Simulation summary

Q: What does hybrid DFT (HSE06) give for Zr2WTi2C5 (space group R3m) (R3m order with 12% unlike pairs)?
A: The N(E) within ~0.4 eV of EF is 0.158 states/eV per atom.

Q: What does DFT (r2SCAN) give for PdSiTe (space group No. 29)?
A: The N(E) within ~0.4 eV of EF is 0.176 states/eV per atom, the Hill-averaged shear modulus GH is 54.10 GPa, the Young's modulus (Voigt–Reuss–Hill average) is 138.0 GPa, the isotropic Poisson ratio (VRH) is 0.275, the isotropic aggregate VP is 4.930 km/s and the aggregate shear-wave velocity VS is 2.747 km/s.

Q: What does AM05 give for Sn3Al3Rh4Ir2 (space group No. 47)?
A: The N(E) within ~0.4 eV of EF is 0.409 states/eV per atom.

Q: What does hybrid DFT (HSE06) give for Ga3Co6Fe (space group No. 11) (+3% [100] uniaxial strain, lateral dimensions fixed)?
A: The N(E) within ~0.4 eV of EF is 0.300 states/eV per atom, the spin polarisation in the vicinity of the Fermi level is -20.55 % and the highest spin moment of any atom is 3.276 μ_B.

Q: What does r2SCAN+rVV10 give for PtNiCo2Mo4 (space group No. 25)?
A: The N(E) within ~0.4 eV of EF is 0.765 states/eV per atom.

Q: What does hybrid DFT (HSE06) give for AgCuBa4Si6 (space group No. 42)?
A: The N(E) within ~0.4 eV of EF is 0.211 states/eV per atom.

Q: What does r2SCAN+D3(BJ)-ATM+SOC give for AlTaK2O6 (space group No. 123) (P4/mmm configuration, 67% heteroatomic pairs)?
A: The N(E) within ~0.4 eV of EF is 0.633 states/eV per atom and the relative energy E_rel (reference: Fm-3m ordering) is 18.41 meV per atom.

Q: What does DFT (r2SCAN) give for Co3PO7 (space group R3m) (remark: not the ground state; doubtful: the average over energy may be far from the value at the Fermi level itself, and can even change the other way)?
A: The N(E) within ~0.4 eV of EF is 0.529 states/eV per atom.

Q: What does hybrid DFT (HSE06) give for Hf6NO (space group No. 147) (+2% biaxial (0001) strain at constant perpendicular cell length)?
A: The N(E) within ~0.4 eV of EF is 0.368 states/eV per atom.

Task: estimate the DFT-LDA result for In5BN5P (space group Cm).
Answer: N(E) within ~0.4 eV of EF 0.039 states/eV per atom

Q: What does DFT (PBEsol) give for bismuth iridate (space group No. 227) (+1.6% [111] uniaxial strain, lateral dimensions fixed)?
A: The N(E) within ~0.4 eV of EF is 0.348 states/eV per atom, the total energy per atom referenced to zero strain is 2.850 meV per atom and the uniaxial stress (tension positive) is 4.997 GPa.

Task: estimate the DFT (PBEsol) result for Pt2Si3 (space group No. 116).
Answer: N(E) within ~0.4 eV of EF 0.410 states/eV per atom

Q: What does SCAN give for HfTi2PdNi3P4 (space group Pm) (+2% biaxial strain in the (001) plane, other dimensions held)?
A: The N(E) within ~0.4 eV of EF is 0.355 states/eV per atom.

Q: What does vdW-DF-cx give for ReTa3S6Se2 (space group No. 44) (+3% biaxial strain parallel to (010))?
A: The N(E) within ~0.4 eV of EF is 0.407 states/eV per atom.

Q: What does WC give for orthorhombic TiNiSi (space group Pnma) (+2% uniaxial strain along [100])?
A: The N(E) within ~0.4 eV of EF is 0.539 states/eV per atom.

Q: What does DFT (r2SCAN) give for iron chromium sulfide (space group No. 227) (+1% [001] uniaxial strain, lateral dimensions fixed)?
A: The N(E) within ~0.4 eV of EF is 0.362 states/eV per atom, the spin polarisation in the vicinity of the Fermi level is 96.70 % and the highest spin moment of any atom is 3.223 μ_B.
In the lab, unstrained FeCr2S4 (Fd-3m) shows an ordered moment of 3.69 μB (for Fe, 4 K, neutron powder diffraction).

Task: estimate the WC result for CuFe2ScZr2 (space group No. 107).
Answer: N(E) within ~0.4 eV of EF 0.766 states/eV per atom

Q: What does GAM give for Al3PtTi2 (space group No. 194)?
A: The N(E) within ~0.4 eV of EF is 0.980 states/eV per atom and the highest spin moment of any atom is 0.000 μ_B.

Q: What does DFT (r2SCAN) give for NiSc2Si4 (space group No. 72)?
A: The N(E) within ~0.4 eV of EF is 0.403 states/eV per atom.

Q: What does DFT (PBEsol) give for Al5Ag6Ta (space group No. 65) (keeping the TaRu6Al5 lattice)?
A: The N(E) within ~0.4 eV of EF is 0.397 states/eV per atom.

Task: estimate the DFT (r2SCAN) result for Cu3Pt6WMo2 (space group No. 65) (+2% biaxial strain parallel to (001)).
Answer: N(E) within ~0.4 eV of EF 0.530 states/eV per atom, total energy per atom referenced to zero strain 9.582 meV per atom and mean biaxial stress (tension positive) 4.913 GPa

Task: estimate the DFT (r2SCAN) result for CdLi2Co6Si3 (space group No. 65) (keeping the Co6Zn2CdSi3 lattice) (remark: doubtful: the cells may be in different spin or electronic states, so their differences needn't come from the stated change).
Answer: N(E) within ~0.4 eV of EF 0.563 states/eV per atom

Task: estimate the optPBE-vdW result for AlWO4 (space group No. 14).
Answer: N(E) within ~0.4 eV of EF 0.477 states/eV per atom

Task: estimate the DFT-LDA result for SnNb2Ba3O9 (space group No. 164) (-1% biaxial strain parallel to (10-10)).
Answer: N(E) within ~0.4 eV of EF 0.280 states/eV per atom